Computed values

When monoclinic platinum nickel palladium silicide (Pt<sub>4</sub>Ni<sub>3</sub>PdSi<sub>8</sub>) (Pm, No. 6) is calculated with DFT (PBEsol), the mass per unit volume is 9.727 g/cm3, the avg. NN distance r<sub>NN</sub> is 2.350 angstrom, the lattice parameter a is 5.389 angstrom, the unit-cell edge length b is 3.480 angstrom, the unit cell dimension c is 11.72 angstrom and the β (conventional cell) is 90.32 °.
We ran DFT (PBE) on the (100) surface plane of orthorhombic titanium vanadium silicide (TiVSi<sub>2</sub>) (Immm, No. 71) (6.8 Å thick film) (remark: doubtful: it includes the strain energy of another functional's geometry) and found that its surface energy is 1.75 J m⁻².
When AlSb (F-43m) is measured, the volume is 28.86 Å³/atom (diffraction). We ran rSCAN on wurtzite aluminum antimonide (P6<sub>3</sub>mc, No. 186) and found that its atomic volume is 29.5 Å3/atom.
We ran rev-vdW-DF2 on a neutral vacant Te site (Va<sub>Te</sub>) (site 2 of 3) in trigonal ordered MoSe<sub>0.5</sub>Te<sub>1.5</sub> (P3m1, No. 156) (24-atom supercell) and found that its mean radial shift ⟨Δr⟩ of the defect's first neighbours (negative if inward) is -0.047 angstrom and its largest host-atom relaxation distance is 0.069 angstrom.
We ran DFT (PBE) on a Zr substitutional on Ti (Zr<sub>Ti</sub>) (site 1 of 2) in monoclinic titanium tantalum silicide (Ti<sub>3</sub>TaSi<sub>8</sub>) (Cm, No. 8) (1 in every 6 substituted) and found that its electronic density of states near the Fermi level (within about 0.4 eV) is 0.338 states/eV per atom.
When an atomically thin sheet of monoclinic Sn<sub>3</sub>S<sub>4</sub>Se<sub>2</sub> (C2/m, No. 12) (2 layers thick) is calculated with PBE0@PBE, the ionization potential is 6.96 eV.
When a La substitutional on Ca (La<sub>Ca</sub>) in hexagonal CaFCl (P6<sub>3</sub>/mmc, No. 194) (1 in every 8 substituted) is calculated with r2SCAN meta-GGA, the lattice parameter a is 3.938 angstrom.
When a neutral Ir interstitial in Rb2IrF6 (P-3m1) (27-atom cell, from the pure elements) is calculated with r2SCAN meta-GGA (remark: doubtful: it includes the strain energy of another functional's geometry), the defect formation energy is 2.84 eV.
When orthorhombic In<sub>2</sub>GaAsSb<sub>2</sub>(010) (Imm2, No. 44) (13.3 Å thick film) is calculated with DFT (PBEsol), the electron work function is 4.48 eV.
When In2AlPAs2 (Cm) is calculated with DFT (PBE), the polycrystalline longitudinal sound velocity is 4.690 km/s, the transverse sound velocity v<sub>t</sub> of the polycrystalline aggregate is 2.644 km/s and the θ<sub>D</sub>^el is 293.5 K.
We ran DFT (PBEsol) on monoclinic ordered ReSi<sub>0.5</sub>Ge<sub>0.5</sub> (P2<sub>1</sub>, No. 4) (remark: doubtful: it includes the strain energy of another functional's geometry) and found that its formation energy per atom is -0.12 eV per atom.
When monoclinic ordered Sn<sub>0.5</sub>GeSi<sub>1.5</sub>N<sub>4</sub> (Pm, No. 6) is calculated with DFT-LDA, the atomic volume is 11.8 Å3/atom.